Calculated properties

Q: What does vdW-DF-cx give for HfIrGe in No. 187?
A: The mean atomic volume is 16.3 Å³/atom.

Q: What does r2SCAN meta-GGA give for Mg4Cu3Ga in No. 123?
A: The mean atomic volume is 16.0 Å³/atom.

Task: estimate the DFT (PBEsol) result for ordered BeHg2Te2.5Se0.5 in No. 8.
Answer: mean atomic volume 28.5 Å³/atom

Task: estimate the r2SCAN+SOC result for ScIrCu6 in Fm-3m.
Answer: mean atomic volume 12.9 Å³/atom

Task: estimate the DFT (PBEsol) result for AlBN2 in P-4m2 (-1.5% uniaxial strain along [100]).
Answer: mean atomic volume 7.9 Å³/atom

Task: estimate the r2SCAN+rVV10 result for ZrIr2Ni in No. 123.
Answer: mean atomic volume 14.6 Å³/atom

Task: estimate the HSE06 hybrid DFT result for CuHg2GaS4 in No. 82.
Answer: mean atomic volume 22.2 Å³/atom

Q: What does PET-OMAD-S (machine-learned potential) give for CaZnAgGa in No. 216?
A: The mean atomic volume is 18.7 Å³/atom.

Task: estimate the HSE06 hybrid DFT result for Ca2YLuCo4Ge4 in C2/m.
Answer: mean atomic volume 18.3 Å³/atom

Task: estimate the r2SCAN+D3(BJ) result for GeBiTe2Se in No. 5 (-0.5% biaxial strain in the (001) plane).
Answer: mean atomic volume 32.1 Å³/atom

Task: estimate the MACE-MPA-0 (machine-learned potential) result for RbAgH2I4 in I222.
Answer: mean atomic volume 36.3 Å³/atom

Task: estimate the DFT (PBEsol) result for V2GaC in No. 194 (+3% biaxial strain in the (0001) plane).
Answer: mean atomic volume 12.0 Å³/atom

Q: What does MACE-MPA-0+D3(BJ) (machine-learned potential) give for Sr2K3TlO4 in Cm?
A: The mean atomic volume is 21.1 Å³/atom.

Task: estimate the HSE06 hybrid DFT result for Ir2Al3 in P-3m1.
Answer: mean atomic volume 15.4 Å³/atom

Task: estimate the SCAN+rVV10 result for double perovskite Ba2ScTaO6 in No. 225.
Answer: mean atomic volume 13.9 Å³/atom

Q: What does r2SCAN meta-GGA give for SiSO in No. 24?
A: The mean atomic volume is 18.5 Å³/atom.

Q: What does r2SCAN meta-GGA give for MoN in No. 194?
A: The mean atomic volume is 10.0 Å³/atom.
In experiments on MoN (P63mc), the volume is 10.01 Å³/atom (diffraction).

Task: estimate the DFT (PBEsol) result for ordered Pt2Ge0.5Si0.5 in No. 123.
Answer: mean atomic volume 15.9 Å³/atom

Q: What does HSE06 hybrid DFT give for AuPbSb in No. 216?
A: The mean atomic volume is 27.3 Å³/atom.

Task: estimate the vdW-DF3-opt2 result for TiPd2Cu in No. 139.
Answer: mean atomic volume 14.1 Å³/atom

Task: estimate the DFT (PBEsol) result for BaLaZr2O6 in No. 123.
Answer: mean atomic volume 14.3 Å³/atom

Task: estimate the r2SCAN+rVV10 result for Ca3In2Ga in No. 65.
Answer: mean atomic volume 26.5 Å³/atom

Task: estimate the BEEF-vdW result for Nb3W2Al in P4/mmm.
Answer: mean atomic volume 17.0 Å³/atom

Q: What does HSE06 hybrid DFT give for Ir2ZnAl in P4/mmm?
A: The mean atomic volume is 13.4 Å³/atom.

Q: What does PET-OMat-S (machine-learned potential) give for La3Sb2Te in No. 164?
A: The mean atomic volume is 34.8 Å³/atom.

Task: estimate the HSE06 hybrid DFT result for Lu2IrNi3 in No. 166.
Answer: mean atomic volume 15.2 Å³/atom

Q: What does MACE-MPA-0 (machine-learned potential) give for MgGd3O in Pm-3m (remark: not the ground state)?
A: The mean atomic volume is 23.5 Å³/atom.

Q: What does r2SCAN meta-GGA give for Co2Ga3 in P-3m1?
A: The mean atomic volume is 13.4 Å³/atom.

Task: estimate the HSE06 hybrid DFT result for BaAg3Ga in No. 107.
Answer: mean atomic volume 24.8 Å³/atom

Task: estimate the GFN1-xTB (tight binding) result for ZrSe2 in No. 166 (remark: doubtful: it relaxed to a cell whose proportions differ from the given one's by over 8%).
Answer: mean atomic volume 24.5 Å³/atom

Task: estimate the PET-OMat-S (machine-learned potential) result for BaAg2Te2 in No. 164.
Answer: mean atomic volume 32.0 Å³/atom

Q: What does r2SCAN meta-GGA give for BaSrHf3Se8 in Cm?
A: The mean atomic volume is 30.0 Å³/atom.